Q: What does r²SCAN give for rhombohedral Zr₂FeCo₃ (R3̄m, rhombohedral)?
A: The shear modulus is 61 GPa and the Young's modulus is 161 GPa.

Task: estimate the r²SCAN+U result for Zn2Al3CrO8 (R-3m).
Answer: energy of formation -2.8 eV per atom

Task: estimate the Boltzmann equation in r²SCAN result for half-Heusler ZrPdSn.
Answer: share of the lattice thermal conductivity that is tunnelling between modes at 300 K by the Boltzmann equation in r2SCAN 0.35 %, ratio of the best direction's lattice thermal conductivity to the worst's at 300 K by the Boltzmann equation in r2SCAN 1.00, lattice thermal conductivity in its worst direction at 300 K by the Boltzmann equation in r2SCAN 15.15 W/(m K), mean width of the phonons, as a share of their frequency, in r2SCAN at 300 K 0.4 % and mean lattice thermal conductivity at 300 K by the Boltzmann equation in r2SCAN 15.15 W/(m K)

Task: estimate the r²SCAN result for wurtzite MnSe.
Answer: free path beyond which half of the heat is carried at 300 K by the Boltzmann equation in r2SCAN 94.2 nm and share of the heat-carrying phonons' scattering that is by four-phonon collisions at 300 K by the Boltzmann equation in r2SCAN 28.9 %

Task: estimate the r²SCAN result for rhombohedral ScAlCO (R3̄m, rhombohedral) (temperature: 300).
Answer: lattice thermal conductivity in its best direction at 300 K by the Boltzmann equation in r2SCAN 17.30 W/(m K), mean lattice thermal conductivity with one isotope of each element at 300 K by the Boltzmann equation in r2SCAN 17.14 W/(m K), share of the heat-carrying phonons' scattering that is by four-phonon collisions at 300 K by the Boltzmann equation in r2SCAN 5.5 %, free path beyond which half of the heat is carried at 300 K by the Boltzmann equation in r2SCAN 70.2 nm, lattice thermal conductivity along a at 300 K by the Boltzmann equation in r2SCAN 17.30 W/(m K) and lattice thermal conductivity along b at 300 K by the Boltzmann equation in r2SCAN 17.30 W/(m K)

Q: What does r²SCAN give for tetragonal Zr₂SiAs₃ (P4̄m2, tetragonal)?
A: The resistivity at 300 K of a square wire 8 nm wide in r2SCAN, with any correction for spin-orbit coupling is 42.6 μΩ cm, the Drude lifetime of the electrons at 300 K in r2SCAN, with any correction for spin-orbit coupling is 10.9 fs, the phonon-limited resistivity at 77 K by Ziman's formula in r2SCAN, with any correction for spin-orbit coupling is 4.29 μΩ cm, the plasma energy in r2SCAN, with any correction for spin-orbit coupling is 3.80 eV, the rise of the phonon-limited resistivity with temperature at 300 K in r2SCAN, with any correction for spin-orbit coupling is 0.371 % per K and the ratio of the highest to the lowest resistivity by direction is 6.64.

Q: What does r²SCAN give for L12 ScGa₃(221) (Pm3̄m, cubic)?
A: The surface energy is 1.0 J/m².

Task: estimate the HSE06 result for Ba3Ti2O7 (Fmm2).
Answer: computed band gap 3.9 eV

Q: What does r²SCAN give for inverse perovskite Ba₃PbO (Pm3̄m, cubic)?
A: The bulk modulus is 39 GPa.

Q: What does AMSET without the carriers' screening of phonons (r²SCAN's bands fitted to HSE06's, without spin-orbit coupling) give for tetragonal BeSnSb₂ (I4̄2d, tetragonal) (temperature: 900, bands: hse06, carriers: holes, doping: 19)?
A: The share of polar phonons in the pure crystal's scattering of holes at 900 K is 67 %, the rate at which polar phonons scatter holes in the pure crystal at 900 K is 20.2 per ps and the Seebeck coefficient with 10¹⁹ holes per cm³ at 900 K by AMSET is 344 μV/K.

Q: What does r²SCAN+U give for tetragonal PbMg₃₀FeO₃₂ (P4/mmm, tetragonal)?
A: The density is 4.04 g/cm³ and the energy above competing phases is 65 meV/atom.

Q: What does HSE06 give for tetragonal TbCrO₄ (I4₁/amd, tetragonal) (remark: 4f levels left out)?
A: The computed band gap is 2.0 eV.

Task: estimate the Boltzmann equation in r²SCAN+U result for rhombohedral Y₃VO₆ (R3̄, rhombohedral).
Answer: share of the lattice thermal conductivity that is tunnelling between modes at 300 K by the Boltzmann equation in r2SCAN+U 13.78 % and mean width of the phonons, as a share of their frequency, at 300 K by the Boltzmann equation in r2SCAN+U 2.75 %

Task: estimate the r²SCANh result for MgHg2Se3 (Cc).
Answer: net moment 0.0 μB per atom

Q: What does r²SCAN, at 300 K with vibrations give for cubic Mn₃Co₂₀B₆ (Fm3̄m, cubic)?
A: The volume at 300 K with vibrations by r2SCAN is 9.94 Å³ per atom.

Q: What does r²SCAN+U give for tetragonal ZnAlCrO₄ (P4₁22, tetragonal)?
A: The shear modulus is 96 GPa and the Young's modulus is 249 GPa.

Task: estimate the r²SCAN, for the best-conducting or the mean polarisation result for hexagonal Zr₅GeSb₃ (P6₃/mcm, hexagonal) (remark: above a zero of ε1 at 0.46 eV that is too damped to count).
Answer: energy of the lowest plasmon for the best-conducting or the mean polarisation 17.64 eV

Task: estimate the r²SCAN result for β-TeO₃.
Answer: lattice thermal conductivity in its best direction at 300 K by the Boltzmann equation in r2SCAN 78.66 W/(m K)

Task: estimate the r²SCAN+rVV10 result for trigonal LaNiI (P3̄m1, trigonal).
Answer: energy of formation -1.0 eV per atom

Q: What does r²SCAN give for monoclinic MgSnAsP (Cc, monoclinic) (temperature: 300)?
A: The lattice thermal conductivity in its best direction at 300 K by the Boltzmann equation in r2SCAN is 15.80 W/(m K), the mean lattice thermal conductivity with one isotope of each element at 300 K by the Boltzmann equation in r2SCAN is 14.23 W/(m K), the share of the heat-carrying phonons' scattering that is by four-phonon collisions at 300 K by the Boltzmann equation in r2SCAN is 8.3 %, the free path beyond which half of the heat is carried at 300 K by the Boltzmann equation in r2SCAN is 217.4 nm, the lattice thermal conductivity along a at 300 K by the Boltzmann equation in r2SCAN is 13.05 W/(m K) and the lattice thermal conductivity along b at 300 K by the Boltzmann equation in r2SCAN is 12.55 W/(m K).

Task: estimate the r²SCAN result for tetragonal Pr₂Ni₂Cd (P4/mbm, tetragonal).
Answer: energy of formation -0.3 eV per atom

Task: estimate the DD-r²SCANH with spin-orbit coupling result for tetragonal LaVO₄ (I4₁/amd, tetragonal).
Answer: computed band gap 5.7 eV
In experiments on LaVO4 (P21/c), the optical gap is 3.4 eV (roughly, from a Tauc plot that assumes an indirect gap, at room temperature, by diffuse reflectance, on a polycrystal).

Q: What does r²SCAN give for orthorhombic Mo₃Mn₃B₈ (Pmm2, orthorhombic) (remark: the magnetic order is undecided)?
A: The net moment is 0.0 μB per atom.

Q: What does HSE06 give for rhombohedral PbLa₃O₆ (R3̄, rhombohedral)?
A: The net moment is 0.0 μB per atom.